{"compound": "tetragonal PtS", "method": "RPBE", "cell volume per atom [Å³ per atom]": 19.5, "measured": "volume = 18.36 Å³/atom (diffraction)"}
{"compound": "α-Cd3P2", "space_group": "P4_2/nmc, No. 137", "method": "HSE06+D3", "cell volume per atom [Å³ per atom]": 22.8, "measured": "Cd3P2 (Pn-3m): volume = 22.25 Å³/atom (diffraction)"}
{"compound": "CdP4", "space_group": "P21/c", "system": "on the r2SCAN structure", "method": "CAM-B3LYP", "calculated minimum direct energy gap [eV]": 3.75, "measured": "band gap = 1.0 eV (monoclinic)"}
{"compound": "PrFe4P12", "space_group": "Im-3", "method": "AM05", "polycrystalline shear modulus G [GPa]": 127, "tensile modulus (isotropic) [GPa]": 308, "orientation-averaged Poisson's ratio": 0.210, "elastic stiffness constant C11 [GPa]": 359, "elastic stiffness constant C12 [GPa]": 85.2, "elastic stiffness constant C13 [GPa]": 85.2}